Simulation summary

We ran PBE+D3(BJ) on ε-InSe (biaxially strained by -1.6% in the (0001) plane) (remark: without LO-TO splitting) and found that its ω_max(Γ) is 229 cm^-1. Measurements on unstrained InSe (P-6m2) find a highest zone-centre phonon of 226 cm⁻¹ (Raman scattering).
We ran DFT (PBEsol) on ZnNaP [P6₃mc] (remark: without LO-TO splitting) and found that its ω_max(Γ) is 335 cm^-1.
When ordered Ga₀.₈₇₅Al₀.₁₂₅Bi [P4̄m2] is calculated with DFT (PBEsol) (remark: without LO-TO splitting), the ω_max(Γ) is 291 cm^-1.
We ran DFT (PBEsol) on tetragonal WO3 [P4/ncc] (at 2 GPa) (remark: without LO-TO splitting) and found that its ω_max(Γ) is 1066 cm^-1.
We ran DFT (PBEsol) on AlB2-type NbB2 [P6/mmm] (-1.2% biaxial strain in the (0001) plane) (remark: without LO-TO splitting) and found that its ω_max(Γ) is 844 cm^-1.
We ran DFT (r2SCAN) on zinc-blende InAs [F-43m] (+1% uniaxial strain along [111]) (remark: without LO-TO splitting) and found that its ω_max(Γ) is 209 cm^-1. When unstrained InAs (zinc blende, F-43m) is measured, the highest zone-centre phonon is 217.3 cm⁻¹ (300 K, Raman).
When ordered Sn₀.₅Ge₀.₅O₂ [Cmmm] (+3% strain applied along the [100] axis) is calculated with PET-MAD-S 1.6 (machine-learned potential) (remark: without LO-TO splitting), the ω_max(Γ) is 783 cm^-1.
We ran GFN1-xTB (tight binding) on NbWS2Se2 [P3m1] (remark: without LO-TO splitting) and found that its ω_max(Γ) is 409 cm^-1.
We ran GFN1-xTB (tight binding) on WMoS2Se2 [P3m1] (+2% biaxial strain in the (0001) plane) (remark: without LO-TO splitting) and found that its ω_max(Γ) is 409 cm^-1.
We ran DFT (PBEsol) on Mg2HfTiO6 [P4/mmm] (remark: without LO-TO splitting) and found that its ω_max(Γ) is 879 cm^-1.
When Mn₂Mg₂N [P4/mmm] is calculated with PET-OMat-S (machine-learned potential) (remark: not the ground state; without LO-TO splitting), the ω_max(Γ) is 500 cm^-1.
We ran DFT-LDA on a two-dimensional (2D) nanosheet of CuSe (remark: without LO-TO splitting) and found that its ω_max(Γ) is 237 cm^-1.
When Sc₂CdS₄ [I4̄] is calculated with DFT (PBE) (remark: without LO-TO splitting), the ω_max(Γ) is 339 cm^-1.
When SiTi [Fm3̄m] (-1.5% biaxial strain parallel to (001), zero out-of-plane strain) is calculated with DFT (PBE) (remark: without LO-TO splitting), the ω_max(Γ) is 421 cm^-1.
We ran PET-MAD-S 1.6 (machine-learned potential) on ordered In₀.₅Ga₀.₅As [P3m1] (remark: without LO-TO splitting) and found that its ω_max(Γ) is 242 cm^-1.
When ordered Mg₀.₅Zn₀.₅O [Pmc2₁] (-1% strain applied along the [100] axis) is calculated with PET-OMat-S+D3(BJ) (machine-learned potential) (remark: without LO-TO splitting), the ω_max(Γ) is 555 cm^-1.
When CsCl-type RuSi is calculated with DFT (PBE) (remark: without LO-TO splitting), the ω_max(Γ) is 217 cm^-1.
We ran DFT (r2SCAN) on HfTiO4 [P21/c] (+2% uniaxial strain along [100]) (remark: without LO-TO splitting) and found that its ω_max(Γ) is 801 cm^-1.
When L12 PtNi3 [Pm-3m] (at 8 GPa) is calculated with DFT (PBE) (remark: without LO-TO splitting), the ω_max(Γ) is 269 cm^-1.
We ran EAM (force field) on Al₂Cu₅Pt [R3̄m] (remark: without LO-TO splitting) and found that its ω_max(Γ) is 295 cm^-1.
When Li2O [Fm-3m] (+1.2% biaxial strain in the (110) plane) is calculated with PBE+D3 (remark: without LO-TO splitting), the ω_max(Γ) is 562 cm^-1. When unstrained Li2O (antifluorite, Fm-3m) is measured, the highest zone-centre phonon is 520 cm⁻¹ (powder, Raman spectroscopy).
We ran DFT (r2SCAN) on CV₂ [P3̄m1] (remark: without LO-TO splitting) and found that its ω_max(Γ) is 684 cm^-1.
We ran DFT-LDA on Co₂Hf [Fd3̄m] (at a pressure of 6 GPa) (remark: without LO-TO splitting) and found that its ω_max(Γ) is 359 cm^-1.
We ran DFT (PBEsol) on PbFCl-type SrFCl (remark: without LO-TO splitting) and found that its ω_max(Γ) is 309 cm^-1.